crystal	space group	experimental value	functional	cell volume per atom [Å^3/atom]
SrLiCl3	#161	-	r2SCAN	25
Ca4AsI5	#12	-	r2SCAN	37
Fe2CoAl2B2	Cmmm	-	r2SCAN	10
CoMn3Si	#198	-	r2SCAN	12
Na2Te4O9	P-1	Na2Te4O9 (Pccn): volume = 15.48 Å³/atom (298 K, diffraction)	r2SCAN	16
MnNbSi	#189	volume = 14.07 Å³/atom (diffraction)	revTPSS	14
TiZn2ON2	#4	-	r2SCAN	12
Cs2B12H12 (cesium dodecaborate)	#202	volume = 13.80 Å³/atom (diffraction)	r2SCAN	14